ZnS (R3m) was studied in Stillinger-Weber (force field), where its atomic volume equals 19.7 Å³/atom. When ZnS (10-layer polytype, P63mc) is measured, the volume is 19.76 Å³/atom (diffraction). Au$_3$PtZrLu (Cm) (at 4 GPa) was studied in PET-MAD-S 1.6 (machine-learned potential), where its atomic volume equals 18.4 Å³/atom.